Calculations on ordered Mg0.5Cd0.5S (R3m, No. 160) (+1% [0001] uniaxial strain, lateral dimensions fixed) with HSE06 yield a calculated Eg (direct) of 2.918 eV.
Calculations on PbCdF6 (R-3, No. 148) with HSE12s yield a calculated Eg (direct) of 4.703 eV.
With HSE06, we obtain for ordered Cs0.5Rb0.5Br (R-3m, No. 166) a calculated Eg (direct) of 5.448 eV.
With GW (G0W0@r2SCAN), we obtain for SiSn (P63mc) a calculated Eg (direct) of 1.015 eV.
Calculations on ordered InAs0.8Sb0.2 (R3m, No. 160) (0.5 GPa) with r2SCAN0 yield a calculated Eg (direct) of 0.723 eV.
Calculations on CdSe (Fm-3m) (-1% biaxial strain in the (001) plane) with HSE12 (remark: doubtful) yield a calculated Eg (direct) of 2.318 eV. In the lab, unstrained CdSe (hexagonal, P63mc) shows a band gap of 1.7 eV.
Calculations on CdSnO3 (P21/m) (-1.5% uniaxial strain along [010]) with PBEsol yield a calculated Eg (direct) of 0.832 eV. Measurements on unstrained CdSnO3 (Pnma) find a band gap of 3.0 eV (powder).
Calculations on AuKSe2 (P4/mbm, No. 127) (-3% biaxial strain parallel to (100)) with WC yield a calculated Eg (direct) of 1.099 eV.
Calculations on LaCsTe2 (R3m, No. 160) with HSE06 yield a calculated Eg (direct) of 2.852 eV.
Calculations on Ca4Ba3O7 (Immm, No. 71) (using the Ba3Sr4O7 cell parameters) with optB88-vdW yield a calculated Eg (direct) of 2.458 eV.
With HSE06, we obtain for GaPtZrLi (F-43m, No. 216) (+1.5% biaxial strain parallel to (001)) a calculated Eg (direct) of 2.276 eV.
With optB88-vdW, we obtain for GaAl3P3N (Pmm2) a calculated Eg (direct) of 1.007 eV.
Calculations on ordered K0.5Na0.5CuSe (P-3m1, No. 164) (-2% biaxial strain parallel to (0001)) with r2SCAN yield a calculated Eg (direct) of 0.580 eV.
Calculations on In2ScN3 (P-3m1, No. 164) (-1.5% biaxial strain parallel to (0001)) with HSE06 yield a calculated Eg (direct) of 2.295 eV.
Calculations on SnZn3Se4 (I-42m, No. 121) with HSE06 yield a calculated Eg (direct) of 2.153 eV.
Calculations on ZnSiAsSb (Cc) with HSEsol+SOC yield a calculated Eg (direct) of 1.351 eV.
Calculations on RuYRbH6 (F-43m, No. 216) (using the KYRuH6 cell parameters) with N12 yield a calculated Eg (direct) of 2.304 eV.
Calculations on Pb2CaMoO6 (C2/m) with optB86b-vdW yield a calculated Eg (direct) of 1.798 eV.
With DD-RSH-CAM, we obtain for Zn3S2Te (I-4m2) (-0.5% uniaxial strain along [001]) a calculated Eg (direct) of 2.496 eV.
Calculations on CaMgO2 (R-3m, No. 166) (-2.4% biaxial strain parallel to (0001), zero out-of-plane strain) with r2SCAN yield a calculated Eg (direct) of 5.612 eV.
Calculations on Ga3In4P3As4 (R3m, No. 160) (under uniaxial strain of +1.5% in the [0001] direction) with PBE0 yield a calculated Eg (direct) of 1.203 eV, a strain energy of 2.162 meV atom⁻¹ and a longitudinal stress in uniaxial tension (+) or compression (−) of 1.863 GPa.
Calculations on Pb7S2Se2Te3 (R-3m) with PBEsol yield a calculated Eg (direct) of 0.398 eV.
With evGW0@PBEsol, we obtain for CuNCO (Cmcm) a calculated Eg (direct) of 4.008 eV.
With DD-r2SCANH, we obtain for MoInO4F (C2/m, No. 12) a calculated Eg (direct) of 7.484 eV.
With revPBE0, we obtain for ordered Sc0.5Ga0.5N (R-3m, No. 166) (under uniaxial strain of +2.4% in the [11-20] direction) a calculated Eg (direct) of 4.701 eV.
Calculations on ScGaAlN3 (I4mm) (at 16 GPa) with SCAN yield a calculated Eg (direct) of 1.133 eV.
With HSE06, we obtain for diamond (C) (under uniaxial strain of -0.5% in the [110] direction) a calculated Eg (direct) of 6.901 eV. Experiment gives unstrained C (diamond, Fd-3m) a smallest direct gap of 7.3 eV.
With HSE06, we obtain for ordered Ag2AuTa0.5Nb0.5S4 (P-4m2, No. 115) a calculated Eg (direct) of 2.404 eV.
Calculations on Ir2ZnTe4 (Fd-3m, No. 227) with LDA yield a calculated Eg (direct) of 0.510 eV.
Calculations on PbC2N2S2 (P-1) with HSE06 yield a calculated Eg (direct) of 3.905 eV.
With r2SCAN+D3(BJ), we obtain for PbBrI (R-3m) (-1% biaxial strain in the (0001) plane) a calculated Eg (direct) of 2.454 eV.
Calculations on ordered Mg0.75Zn0.25O (Pmm2, No. 25) (+3% biaxial strain parallel to (001), zero out-of-plane strain) with HSE06 yield a calculated Eg (direct) of 4.171 eV.